Simulation summary

gallium aluminum nitride (GaAl3N4) in P-4m2
functional: r2SCAN
V/N: 10.7 Å^3/atom

titanium niobium aluminum carbide (TiNbAlC) in P6_3mc
functional: r2SCAN
V/N: 14.2 Å^3/atom

TiSTe in C2/m
functional: rVV10
V/N: 24.8 Å^3/atom

In4NP3 in R3m, (0001)-plane biaxial strain: +2%
functional: HSE06
V/N: 23.6 Å^3/atom

Cs2K2Mg4SbAs3 in I4mm, (001)-plane biaxial strain: +0.75%
functional: mBEEF
V/N: 31.4 Å^3/atom

zinc silicide (ZnSi) in P2_1/m
functional: r²SCAN+D3(BJ)
V/N: 17.5 Å^3/atom

CdHgS2 in R3m, at 3 GPa
functional: PET-OMat-S (machine-learned potential)
V/N: 25.2 Å^3/atom

HfS in F-43m
functional: r²SCAN+rVV10
V/N: 22.4 Å^3/atom

Ba5SrO2Se4 in C2/m
functional: r2SCAN
V/N: 30.6 Å^3/atom

CMn2 in P-3m1
functional: HSE06
V/N: 11.1 Å^3/atom

PbZn3Se2STe in Cm
functional: PBEsol
V/N: 25.1 Å^3/atom

Ta4Cu3 in P6/mmm
functional: EAM (force field)
V/N: 15.4 Å^3/atom

GeBi2Se4 in R-3m, at 1.5 GPa
functional: rev-vdW-DF2
V/N: 26.2 Å^3/atom

CsK2ScP2O8 in P-3m1
functional: PET-OMAD-S (machine-learned potential)
V/N: 14.6 Å^3/atom
observed: volume = 14.72 Å³/atom (293 K, diffraction)

Ti2RuSi2 in Immm
functional: PBEsol
V/N: 14.5 Å^3/atom

indium gallium arsenide (InGa3As4) in Pmm2, (010)-plane biaxial strain: +1%
functional: PET-OMAD-S (machine-learned potential)
V/N: 24.4 Å^3/atom

chalcopyrite CdSiP2, at 2 GPa
functional: r2SCAN
V/N: 20.7 Å^3/atom

Mg-Sc-Cu compound MgScCu4 in F-43m, +2% [111] uniaxial strain
functional: r2SCAN
V/N: 14.5 Å^3/atom

Hf2GeN4 in I-42d
functional: LDA
V/N: 12.3 Å^3/atom

ZrHfS3Se in P3m1
functional: rVV10
V/N: 23.6 Å^3/atom

TeS2 in P-3m1, (0001)-plane biaxial strain: +1.5%
functional: r²SCAN+D3(BJ)
V/N: 24.8 Å^3/atom

Mg2CdZnTeSe3 in Pmm2
functional: r2SCAN
V/N: 27.6 Å^3/atom

Hf-Bi compound Hf3Bi2 in R-3m
functional: PET-OMat-S (machine-learned potential)
V/N: 25.7 Å^3/atom

Mg3S2Se in Cc
functional: r2SCAN
V/N: 23.8 Å^3/atom